Compound	Space group	Case	Functional	Remark	Highest-frequency Γ mode without LO–TO splitting [cm-1]	experiment
tetragonal CTi4	I4_1/amd, No. 141	-	DFT (PBEsol)	without LO-TO splitting	570	-
orthorhombic HfN2Sn3Zr4	Fmmm, No. 69	on the lattice of HfTi3Zr4N2	r2SCAN meta-GGA	without LO-TO splitting	663	-
tetragonal Mg2V2Zr	I4/mmm, No. 139	-	DFT (PBEsol)	not the ground state; doubtful; without LO-TO splitting	256	-
orthorhombic GeLa2Si	Pmc2_1, No. 26	-	MACE-MPA-0 (machine-learned potential)	without LO-TO splitting	214	-
orthorhombic CoCuW	Imm2, No. 44	-	DFT (PBEsol)	without LO-TO splitting	267	-
cubic AuCdSn	F-43m, No. 216	-	HSE06 hybrid DFT	without LO-TO splitting	121	-
Nb5Al	Cmmm	-	HSE06 hybrid DFT	without LO-TO splitting	326	-
rhombohedral C2Ge3Sn3	R3m, No. 160	-	r2SCAN meta-GGA	without LO-TO splitting	676	-
rhombohedral Ba2LaO6Ta	R-3, No. 148	+1.6% uniaxial strain along [1-100]	DFT (PBEsol)	without LO-TO splitting	766	-
AgLiCdO2	P3m1	-	DFT (PBEsol)	without LO-TO splitting	473	-
tetragonal AgGaMg2Se4	I-42m, No. 121	+2.25% shear strain between [100] and [001]	DFT (PBEsol)	without LO-TO splitting	281	-
MnCu8	I4/mmm	-	DFT (PBEsol)	not the ground state; without LO-TO splitting	247	-
In3Ni2	Immm	-	r2SCAN meta-GGA	without LO-TO splitting	227	-
YAuOS	R-3m	-	DFT (PBEsol)	without LO-TO splitting	453	-
trigonal CsF6LaPb	P3, No. 143	-	r2SCAN meta-GGA	without LO-TO splitting	388	-
Mg3BN3	P63/mmc	+1.6% biaxial strain in the (10-10) plane	DFT (PBEsol)	without LO-TO splitting	1796	-
Heusler Ag2InLa	-	-	r2SCAN meta-GGA	without LO-TO splitting	131	-
BaSrNb2O6	Fm-3m	-	HSE06 hybrid DFT	without LO-TO splitting	726	-
trigonal HfSe2Te2Ti	P3m1, No. 156	+2% biaxial strain in the (0001) plane, other dimensions held	rVV10	without LO-TO splitting	250	-
orthorhombic AuLuPtRh	Pmmm, No. 47	on the lattice of ScRhPtAu	PET-MAD-S 1.6 (machine-learned potential)	without LO-TO splitting	202	-
tetragonal NPSc2	P4/mmm, No. 123	-	DFT (PBEsol)	without LO-TO splitting	459	-
wurtzite SZn	-	+6.75% shear strain between [1-100] and [0001]	DFT-LDA	without LO-TO splitting	347	unstrained SZn (F-43m): highest zone-centre phonon 276.9 cm⁻¹ (inelastic neutron scattering at room temperature)
tetragonal Co2CuMnN	P4/mmm, No. 123	-	MACE-MPA-0 (machine-learned potential)	without LO-TO splitting	551	-
hexagonal N5Nb4V	P-6m2, No. 187	-	HSE06 hybrid DFT	without LO-TO splitting	663	-